DFT results

ordered Zr0.5Ti1.5Pd (space group P4mm, tetragonal) by r2SCAN → volume 17.0 Å³ per atom
Rb2CdSiTe4 (space group I-42m, tetragonal) by r²SCAN+rVV10 → volume 34.6 Å³ per atom
CsEuSiS4 (space group P212121) by r²SCAN+rVV10 → volume 27.4 Å³ per atom; vs lab value: volume = 27.14 Å³/atom (diffraction)
Y2Co3Si (space group P63/mmc) by r2SCAN → volume 16.0 Å³ per atom
BaAg2Te2 (space group I4/mmm, tetragonal) by r²SCAN+rVV10 → volume 28.8 Å³ per atom
ZnPtF6 (space group P-31c, trigonal) by r2SCAN → volume 12.1 Å³ per atom; vs lab value: ZnPtF6 (R-3): volume = 12.37 Å³/atom (diffraction)
KLi3Fe(C2O4)3 (space group C2/c) by r²SCAN+U → volume 12.2 Å³ per atom
C22H16Cl4CuS18 (space group P-1, triclinic) by r²SCAN+rVV10 → volume 14.6 Å³ per atom